DFT results

r²SCAN+rVV10 gives Ag1 As1 Rb2 Se4 (space group I-42m) a formation enthalpy of -0.7 eV per atom.
HSE gives Br1 Mg1 N1 Zn1 (space group Pnma) a theoretical direct band gap of 3.85 eV.
GGA-PBE gives Cl1 Li1 (space group Pm-3n) a volume of 26 Å^3/atom. Experimentally, Cl1 Li1 (Fm-3m) has a volume of 17.00 Å³/atom (diffraction).
r²SCAN+rVV10 gives Hg2SO4 (space group P2/c) a net spin moment of 0.0 μB per atom.
r²SCAN+D4 gives Br2 C4 N2 O4 S1 (space group C2/c) a density of 2.55 g cm⁻³ and a formation energy with respect to competing phases of 728 meV/atom.
GGA-PBE predicts that Cu1 Eu1 Te3 Tm1 (space group Cmcm) has a volume of 29 Å^3/atom.
r²SCAN+rVV10 predicts that Sr3Zn2Sn2N6 (space group R-3m) has a volume of 14 Å^3/atom.
GGA-PBE predicts that Hf1 O7 Ta2 (space group Ima2) has a density of 8.61 g cm⁻³, a formation energy with respect to competing phases of 36 meV/atom and an energy of cohesion of 7.44 eV per atom.
r²SCAN predicts that Ce1 Fe4 Pd11 (space group C2/m) has a formation enthalpy of -0.3 eV per atom.
r²SCAN+U gives F7 Ni1 Rh1 (space group P-1) a net spin moment of 0.4 μB per atom.
PBEsol+DMFT at 600 K predicts that Cr3 La1 O6 (space group C2/m) (double counting: following, kelvin: 600) has a magnetic-ion share of the DMFT DOS at the gap edge where that share is smaller (0 if gapless or if a wide band sets the gap) of 79 %.
GGA-PBE gives Al1 K1 O8 S2 (space group P-3m1) (compare: structure) a DFT-PBE atomic volume of 14.51 Å^3/atom and a ΔEf (PBE) of -1.834 eV per atom. When Al1 K1 O8 S2 (P321) is measured, the volume is 12.72 Å³/atom (diffraction).
GGA-PBE predicts that C1 Se1 Ti1 V1 (space group P-3m1) has a net spin moment of 0.0 μB per atom.
GGA-PBE gives F2 H1 La1 (space group Fm-3m) (spin-restricted) a density of 5.89 g cm⁻³ and an energy of cohesion of 4.98 eV per atom.
r²SCAN gives K4 Pd1 Sn4 (space group C2/c) a formation enthalpy of -0.4 eV per atom.
HSE gives Ba1 P2 Se4 Si3 (space group C2) a theoretical direct band gap of 2.69 eV.